Within HSE06 hybrid DFT, seifertite (SiO2) (Pbcn) is found to have a calculated Eg (direct) of 7.86 eV. In experiments on SiO2 (P42/mnm), the optical gap is 8.75 eV (single crystal, 290 K, optical absorption threshold).
K₂CuMn₂Se₄H (Aem2) was studied in HSE06 hybrid DFT, where its calculated Eg (direct) equals 2.72 eV.
Within r²SCANh, Ti₂CaO₄ (I4₁/a) is found to have a calculated Eg (direct) of 1.75 eV and a crystallographic density Dx of 3.80 g/cm^3.
Bi2O3 (Cm) was studied in HSE06 hybrid DFT, where its calculated Eg (direct) equals 2.79 eV. In the lab, Bi2O3 (β, tetragonal, P-421c) shows a band gap of 2.58 eV.
ordered CrSeI₀.₅Br₀.₅ (Pm) was studied in HSE06 hybrid DFT, where its calculated Eg (direct) equals 1.87 eV.
CuGa2AsSe2 (I-4m2) was studied in HSE06 hybrid DFT, where its calculated Eg (direct) equals 0.89 eV.
Within HSE06 hybrid DFT, InBiO₃ (C2/c) is found to have a calculated Eg (direct) of 4.22 eV.
CuSrAsF₇ (P6₃mc) was studied in r2SCAN meta-GGA, where its calculated Eg (direct) equals 1.24 eV.
Within r²SCAN+U, Zr₂NiO₅ (P2/m) is found to have a calculated Eg (direct) of 2.61 eV.
Be6SiC4 (P-4m2) was studied in HSE06 hybrid DFT, where its calculated Eg (direct) equals 1.79 eV.
ScFe₃O₆ (C2/c) was studied in r²SCANh, where its calculated Eg (direct) equals 2.99 eV, its crystallographic density Dx equals 4.59 g/cm^3 and its signed distance to the hull of all other phases (positive above) equals 61 meV/atom.
ordered Cs₁.₅Rb₀.₅PbSn₀.₅Si₀.₅ (Cc) was studied in HSE06 hybrid DFT, where its calculated Eg (direct) equals 1.29 eV.